DFT results

Ba2LaIrO6 (#148)
functional: DFT-PBEsol
magnetic moment: 0.20 μ_B/atom

monoclinic WO3 (P21/c), -2% biaxial strain in the (001) plane
functional: PET-OMat-S (machine-learned potential)
remark: doubtful
volume per atom: 13.9 Å³ per atom
measured: unstrained WO3 (P21/c): volume = 13.24 Å³/atom (diffraction)

In4PAs3 (#35), +1.2% isotropic strain within the (100) plane
functional: PET-OMAD-S+D3(BJ) (machine-learned potential)
lowest Γ-point phonon frequency excluding acoustic modes (imaginary reported as negative): 48.41 1/cm

CoAl (cobalt aluminide) (#166), -1% isotropic strain within the (0001) plane
functional: MEAM (force field)
E_strained − E_unstrained: 1.111 meV/atom
mean in-plane normal stress in the tension-positive convention: -1.309 GPa

Pb2FeTaO6 (lead iron tantalate) (#225), P = 4 GPa
functional: DFT-PBEsol
density of states within about 0.2 eV of the Fermi energy: 0.155 states/eV per atom
largest local magnetic moment (spin contribution): 3.927 μ_B
measured: Pb2FeTaO6 (alloy, R3m) at ambient pressure: ordered moment = 3.08 μB (for Fe, 10 K, neutron powder diffraction)

WAl2 (#180), lattice parameters set to WSi2 values
functional: DFT-r2SCAN
mean nearest-neighbour distance: 2.568 Å
mean Al-site bond distance (CN = 10): 2.614 Å

TiSnS4, atomically thin sheet, uniaxial strain ε_xx = +1.5%, x ∥ shortest lattice vector
functional: MACE-MPA-0 (machine-learned potential)
E_strained − E_unstrained: 1.862 meV/atom
2D uniaxial stress σ (positive in tension): 1.060 N/m

Sr2LaBiO6 (P4/mmm)
functional: DFT-PBE
remark: doubtful
density of states within about 0.2 eV of the Fermi energy: 0.260 states/eV per atom

Ga4AlAs4Sb (#44), ε = -3.6% along [001], all other strain components zero
functional: DFT-PBEsol
computed energy gap: 0.50 eV

GaB2N2P (P3m1), on the lattice of AlB2N2P
functional: SCAN
directionally averaged hole effective mass (harmonic mean): 0.368 mₑ

SrAl2HfO6 (#123)
functional: DFT-PBE
volume per atom: 10.2 Å³ per atom

WIrO4 (Pmmm), -1% uniaxial strain along [100]
functional: DFT-PBE
volume per atom: 11.3 Å³ per atom

SiGe (P-6m2)
functional: HSE06@PBE
computed lowest direct bandgap: 0.990 eV

Fe4Ni (#166), P = 4.5 GPa
functional: DFT-PBE
length of lattice vector a: 2.463 Å
length of lattice vector c: 30.53 Å
ρ_calc: 8.758 g/cm^3
mean nearest-neighbour distance: 2.436 Å
shortest Ni–X distance (X in the first shell): 2.463 Å
first-shell Ni bond distance (max.): 2.500 Å

Ba2ZrS4 (#139), -1% isotropic strain within the (001) plane
functional: PET-OMAD-S (machine-learned potential)
remark: without LO-TO splitting
highest phonon wavenumber at q = 0 (without LO–TO splitting): 392 1/cm

CdTaO3 (#221), lattice parameters set to HgTaO3 values
functional: DFT-PBE
remark: without LO-TO splitting
highest phonon wavenumber at q = 0 (without LO–TO splitting): 501 1/cm